With MACE-MPA-0 (machine-learned potential), we obtain for orthorhombic Li$_4$Cu$_4$PAs$_3$ (Amm2, orthorhombic) a lowest optical phonon at the zone centre (negative if imaginary) of 75.12 cm⁻¹.
With DFT (PBEsol), we obtain for GeSi5N8 (I-4) (+1% biaxial strain in the (110) plane) (remark: doubtful) a hole mass (harmonic mean over directions) of 1.339 m_e.
With DFT (PBEsol), we obtain for trigonal Sc$_2$Ge$_2$S$_5$ (P$\bar{3}$m1, trigonal) a computed smallest direct gap of 0.852 eV.
Calculations on rhombohedral Al$_2$PAs (R3m, rhombohedral) (at p = 3 GPa) with PET-OMAD-S (machine-learned potential) yield a volume of 20.9 Å³ per atom.
Calculations on Ta3Ti2C3Si2 (R3m) with DFT (PBEsol) yield a computed band gap of 0.00 eV.
With rSCAN, we obtain for trigonal SnSi$_4$C$_5$ (P3m1, trigonal) ([11$\bar{2}$0] axis strained uniaxially by +3%) a hole mass (harmonic mean over directions) of 0.594 m_e.
With MACE-MPA-0+D3(BJ) (machine-learned potential), we obtain for BiTe (P-3m1) a volume of 34.2 Å³ per atom. Experimentally, BiTe (P-3m1) has a volume of 33.89 Å³/atom (diffraction).
With DFT (r2SCAN), we obtain for tetragonal BaCaNb$_2$O$_6$ (P4/mmm, tetragonal) (remark: doubtful: it includes the strain energy of another functional's geometry) an energy of formation of -3.10 eV per atom.
With MACE-MPA-0 (machine-learned potential), we obtain for trigonal YAlN$_2$ (P3m1, trigonal) an elastic constant C44 of 99.31 GPa, a Poisson's ratio (Hill average) of 0.298, a longitudinal speed of sound in a polycrystal of 7.517 km/s, a transverse speed of sound in a polycrystal of 4.029 km/s and an elastic Debye temperature of 592.0 K.
Calculations on tetragonal CsCu$_4$S$_3$ (P4/mmm, tetragonal) with DFT (r2SCAN) yield a density of states within about 0.2 eV of the Fermi level of 0.497 states/eV per atom.
With DFT (PBEsol), we obtain for monoclinic TiZrVSi$_6$ (P2, monoclinic) a volume of 14.2 Å³ per atom.
Calculations on rhombohedral TiMoN (R3m, rhombohedral) with SevenNet-0 (machine-learned potential) yield an energy of formation of -0.98 eV per atom.